Task: estimate the DFT (r2SCAN) result for Mg2Pb2Zn (P2/c, no. 13).
Answer: density of states within about 0.2 eV of the Fermi level 0.407 states/eV per atom

Task: estimate the DFT (PBE) result for MnNi2Pt (Pmm2, no. 25).
Answer: density of states within about 0.2 eV of the Fermi level 0.919 states/eV per atom, mean Fermi velocity 2.733 10⁵ m/s, spin polarisation near the Fermi level -45.02 % and largest spin moment on one atom 3.607 μB

Task: estimate the DFT (PBE) result for PdPtSi2 (Pmn2_1, no. 31) (under uniaxial strain of +2.4% in the [100] direction).
Answer: density of states within about 0.2 eV of the Fermi level 0.240 states/eV per atom, energy relative to the unstrained cell 3.179 meV/atom and uniaxial stress, positive in tension 2.687 GPa

Q: What does DFT (PBEsol) give for HfN2Ta (P-6m2, no. 187)?
A: The density of states within about 0.2 eV of the Fermi level is 0.329 states/eV per atom and the mean Fermi velocity is 4.860 10⁵ m/s.

Task: estimate the LDA (VWN) result for a sheet of PbSnSe3 (+2.4% uniaxial strain in its plane, at right angles to a shortest lattice vector, other dimensions held).
Answer: density of states within about 0.2 eV of the Fermi level 0.383 states/eV per atom

Q: What does rev-vdW-DF2 give for CdSnTe2 (P4mm, no. 99)?
A: The density of states within about 0.2 eV of the Fermi level is 0.426 states/eV per atom.

Q: What does DFT (PBEsol) give for In2LiRu (Fm-3m, no. 225) (under biaxial strain of +3% in the (110) plane)?
A: The density of states within about 0.2 eV of the Fermi level is 0.511 states/eV per atom, the mean Fermi velocity is 6.237 10⁵ m/s, the energy relative to the unstrained cell is 17.60 meV/atom and the mean in-plane stress, positive in tension is 5.348 GPa.

Q: What does rev-vdW-DF2 give for C2PbSi (Pmm2, no. 25) (at 1 GPa)?
A: The density of states within about 0.2 eV of the Fermi level is 0.308 states/eV per atom and the mean Fermi velocity is 8.012 10⁵ m/s.

Task: estimate the PBE+D3(BJ) result for Pt3Se5Te (Cm, no. 8) (under biaxial strain of +0.8% in the (010) plane).
Answer: density of states within about 0.2 eV of the Fermi level 0.285 states/eV per atom, energy relative to the unstrained cell 1.090 meV/atom and mean in-plane stress, positive in tension 1.070 GPa

Q: What does LDA (VWN) give for RuSiSm (P4/nmm, no. 129) (under biaxial strain of +0.8% in the (001) plane)?
A: The density of states within about 0.2 eV of the Fermi level is 4.436 states/eV per atom, the spin polarisation near the Fermi level is 92.02 % and the largest spin moment on one atom is 5.637 μB.

Q: What does DFT (PBE) give for ordered Sr0.5Ca0.5RuO3 (I-42m, no. 121) (under biaxial strain of +1% in the (001) plane)?
A: The density of states within about 0.2 eV of the Fermi level is 0.502 states/eV per atom, the spin polarisation near the Fermi level is -41.80 %, the largest spin moment on one atom is 1.319 μB, the energy relative to the unstrained cell is 2.001 meV/atom and the mean in-plane stress, positive in tension is 2.689 GPa.

Task: estimate the DFT (PBEsol) result for WC-type NbN (P-6m2) (at 3 GPa).
Answer: density of states within about 0.2 eV of the Fermi level 0.119 states/eV per atom, Drude plasma energy (mean over directions) 1.709 eV, resistivity times mean free path, ρλ (mean over directions) 54.66 10⁻¹⁶ Ω m², resistivity times mean free path, ρλ (in the basal plane) 49.01 10⁻¹⁶ Ω m² and resistivity times mean free path, ρλ (along c) 71.04 10⁻¹⁶ Ω m²
In the lab, NbN (Fm-3m) shows a plasma energy of 7.17 eV (film, 295 K, Drude-Lorentz fit to published optical spectra).